elpasolite Rb2NaCrF6 by SevenNet-0 (machine-learned potential) => volume 15.8 Å³ per atom [expt.: volume = 14.91 Å³/atom (diffraction)]
La2ZnO2 (No. 139), carbon incorporated on the oxygen sublattice (CO), 1 in 10 by r2SCAN+D3(BJ)-ATM => density of states within about 0.4 eV of the Fermi level 0.323 states/eV per atom
As (Imma) by r2SCAN+D3(BJ) => lattice constant a 3.682 Å, lattice constant b 5.465 Å, lattice constant c 4.219 Å, density 5.863 g/cm³, mean distance to the nearest neighbour 2.470 Å, mean distance from As to its 6 nearest neighbours 2.801 Å [expt.: As (grey, trigonal, R-3m): density = 5.73 g/cm³ (298 K)]
KNaNbOF5 (No. 129), (100) surface plane, 6.0 Å film by SevenNet-l3i5 (machine-learned potential) => surface energy 0.24 J/m²
YSc2N3 (P4/nmm), (001) surface, 13.8 Å film by r2SCAN => ionization potential 2.78 eV
InAlPAs (No. 8), (010) surface plane, 10.2 Å film by WC => calculated band gap 0.98 eV
InAuNiSn (C2/m), (010) surface, 4.1 Å film by r2SCAN+rVV10 => surface energy 1.15 J/m²
Nb3WMo6 (P21/m), (010) surface, 6.7 Å film by PBEsol => density of states within about 0.2 eV of the Fermi level 1.017 states/eV per atom
CaF2 (Pnma) by GW (G0W0@r2SCAN) => calculated widest gap near the Fermi level 11.19 eV, calculated gap between filled and empty levels 11.19 eV [expt.: CaF2 (Fm-3m): band gap = 12.1 eV (bulk)]
HfIr8 (No. 139) by PBEsol => volume 14.6 Å³ per atom
MgHg6Te7 (No. 8) by LDA => calculated gap between filled and empty levels 0.000 eV
BaPtPdIn2 (P4/nmm) by HSE06 (remark: doubtful: it includes the strain energy of another functional's geometry) => formation energy -0.78 eV per atom
Fr2SnI4 (No. 139), (001) surface plane, 9.6 Å film by HSE06 => surface energy 0.06 J/m²
Na2AgCl3 (No. 71), (010) surface plane, 11.1 Å film by mBEEF => calculated band gap 3.58 eV
Ca3ZnAl3Sn2 (P-62m), (10-10) surface, 6.3 Å film by HSE06 => density of states within about 0.2 eV of the Fermi level 0.465 states/eV per atom
ordered Ta0.5Nb0.5C (No. 160), (11-20) surface plane, 6.2 Å film by N12 (remark: doubtful: it includes the strain energy of another functional's geometry) => surface energy 3.46 J/m²
YFeF6 (No. 225), (001) surface plane, 8.2 Å film by r2SCAN => electron affinity 6.01 eV
CuZrP2 (No. 129), (100) surface plane, 5.3 Å film by HSE06 => density of states within about 0.2 eV of the Fermi level 0.351 states/eV per atom
Ba2MgBi2 (No. 36), (100) surface plane, 9.9 Å film by HSE06 => calculated smallest direct gap 0.801 eV
NbSnS2Se2 (No. 12) by rev-vdW-DF2 => calculated band gap 0.00 eV
A15 Nb3Si, arsenic incorporated on the silicon sublattice (AsSi), 1 in 8 by r2SCAN => lattice constant a 5.102 Å, mean distance from the doped site to its 12 nearest neighbours 2.873 Å, change in volume per atom 0.223 %
AlB2-type TaB2 (P6/mmm) by MACE-MPA-0 (machine-learned potential) => shear modulus (Hill average) 221.8 GPa, Young's modulus (Hill average) 508.9 GPa, elastic constant C11 566.0 GPa, elastic constant C12 61.86 GPa, elastic constant C13 154.5 GPa, elastic constant C33 324.4 GPa [expt.: shear modulus = 228 GPa (powder), Young's modulus = 551 GPa (powder)]
HfNb3WC5 (No. 160), titanium incorporated on the hafnium sublattice (TiHf), 1 in 4 by HSE06 (remark: doubtful: the cells may differ in a second way, such as a distortion that only some of them made, so their differences needn't come from the stated change) => density of states within about 0.4 eV of the Fermi level 0.264 states/eV per atom
SrAgGa6 (No. 123) by PBEsol => density of states within about 0.4 eV of the Fermi level 0.280 states/eV per atom, highest zone-centre vibration of the computed cell 226.8 cm⁻¹